Simulation summary

formula & space group & case & theory & result & observed \\
\hline
corundum (alumina) & - & Si atom occupying an Al lattice site (Si$_{\mathrm{Al}}$), 1 in 16 & GGA-PBE & lattice constant a 4.822 Å; lattice constant c 13.24 Å; mean distance from the doped site to its 6 nearest neighbours 2.048 Å; change in volume per atom 1.380 % & - \\
Cd2HgCl6 & C2/m & - & PBE+D3(BJ) & lattice constant a 11.85 Å; lattice constant b 3.882 Å; lattice constant c 10.71 Å; density 4.642 g/cm³; mean distance to the nearest neighbour 2.660 Å; β of the conventional cell 112.1 ° & - \\
GaScAlN$_3$ & #107 & Zn atom occupying a Ga lattice site (Zn$_{\mathrm{Ga}}$), 1 in 5 & GGA-PBEsol & lattice constant a 3.044 Å; lattice constant c 12.69 Å; mean distance from the doped site to its 6 nearest neighbours 2.199 Å; change in volume per atom 0.360 % & - \\
Si$_2$CGe & #115 & - & GGA-PBEsol & lattice constant a 3.485 Å; lattice constant c 9.946 Å & - \\
cadmium chloride (CdCl$_2$) & #166 & - & PBE+D3(BJ) & lattice constant a 3.848 Å; lattice constant c 17.44 Å; density 4.083 g/cm³; mean distance to the nearest neighbour 2.648 Å; mean spacing of the layers 5.814 Å & a = 3.854, c = 17.46 Å (hexagonal), density 4.047 g/cm³ (hexagonal, 298 K) \\
rhombohedral germanium selenide & - & - & rev-vdW-DF2 & lattice constant a 3.962 Å; lattice constant c 10.20 Å; density 5.448 g/cm³; mean distance to the nearest neighbour 2.676 Å; mean spacing of the layers 3.399 Å & c = 10.01 Å (powder XRD); GeSe (Pnma): density 5.6 g/cm³ \\
Ga$_2$TeSe & - & ultrathin sheet & GGA-PBE & lattice constant a 3.980 Å; mean distance to the nearest neighbour 2.540 Å; height between the outermost atoms 4.922 Å; mean distance from Te to its 3 nearest neighbours 2.660 Å & - \\
GeSb$_2$SeTe$_3$ & #160 & As atom occupying a Se lattice site (As$_{\mathrm{Se}}$), under -1.5% of biaxial strain in the (0001) plane (on the ordered crystal's own axes), 1 in 4 & rVV10 & lattice constant a 4.225 Å; lattice constant c 41.78 Å; mean distance from the doped site to its 3 nearest neighbours 2.826 Å; change in volume per atom -0.438 % & - \\
NbMnLiO$_4$ & #95 & N atom occupying an O lattice site (N$_{\mathrm{O}}$) (site 1 of 2), 1 in 16 & GGA-PBE & lattice constant a 6.057 Å; lattice constant c 8.884 Å; mean distance from the doped site to its nearest neighbour 1.870 Å; change in volume per atom -1.035 % & - \\
TaTiSi$_4$ & #22 & - & r²SCAN & lattice constant a 4.787 Å; lattice constant b 8.300 Å; lattice constant c 8.588 Å; density 6.641 g/cm³; mean distance to the nearest neighbour 2.535 Å; shortest distance between two atoms 2.514 Å & - \\
In$_4$ZnCdO$_8$ & #119 & N atom occupying an O lattice site (N$_{\mathrm{O}}$) (next to 3 In and 1 Zn), 1 in 16 & GGA-PBEsol & lattice constant a 6.401 Å; lattice constant c 9.073 Å; mean distance from the doped site to its 4 nearest neighbours 2.161 Å; change in volume per atom 0.298 % & - \\
YSc2N3 & Pmmm & - & GGA-PBEsol & lattice constant a 3.254 Å; lattice constant b 4.616 Å; lattice constant c 9.783 Å & - \\
GeBi$_3$SbTe$_7$ & #156 & - & rVV10 & lattice constant a 4.438 Å; lattice constant c 24.17 Å & - \\
LiTi2O4 & I41/amd & - & GGA-PBEsol & lattice constant a 5.910 Å; lattice constant c 8.358 Å & - \\
W$_2$MoN$_3$ & #155 & - & r²SCAN & lattice constant a 4.950 Å; lattice constant c 8.607 Å & - \\
titanium dioxide (TiO$_2$) & #180 & - & GGA-PBEsol & lattice constant a 5.715 Å; lattice constant c 6.280 Å; density 2.240 g/cm³; mean distance to the nearest neighbour 1.810 Å; shortest distance between two atoms 1.810 Å & TiO2 (rutile, P42/mnm): density 4.26 g/cm³ (white pigment) \\